Compound & Space group & System & experimental value & Method & Calculated smallest direct gap [eV] \\
\hline
CdZnSeS & Pmm2 & (001)-plane biaxial strain: -1% & Cd0.5Zn0.5S0.5Se0.5 (wurtzite, P63mc): band gap 2.43 eV (film, 300 K, optical transmission) & PBE0+D4 & 2.538 \\